DFT results

Crystal, Symmetry, measured, Method, Volume per atom [Å³ per atom]
KCu(OH)₂, P2₁/c, -, r²SCAN+rVV10, 13.0
Ac₂Ru₂Al, Cmce, -, r²SCAN, 23.7
Cu₆ZnSn, P6̄m2, -, GGA-PBEsol, 12.8
YAgPb, P-62m, -, r²SCAN, 24.6
CaNiBi, P6₃/mmc, -, r²SCAN+rVV10, 23.7
Tl₃PaSe₄, I4̄3m, -, r²SCAN+rVV10, 30.6
Li₂SeO₄·H₂O, P2₁, "volume 11.30 Å³/atom (293 K, diffraction)", r²SCAN, 11.2
ZnSiCl, P3̄m1, -, r²SCAN+rVV10, 22.0
Cd₂Sb₂O₇, Imma, -, r²SCAN+rVV10, 12.3
ThOTe, P4/nmm, volume 21.47 Å³/atom (diffraction), LDA, 20.6
Ti₂Mo₅S₁₃, R3, -, LDA, 16.5
LaCu₄Ag, F4̄3m, -, r²SCAN, 15.9
reidite (ZrSiO₄), -, volume 9.81 Å³/atom (diffraction), r²SCAN, 9.9
ThZr3Bi, I4/mmm, -, r²SCAN+rVV10, 26.4
KLaBe₄N₄, I4/mcm, -, r²SCAN, 12.6
yttrium gallium garnet (Y₃Ga₅O₁₂), -, volume 11.55 Å³/atom (diffraction), r²SCAN, 11.6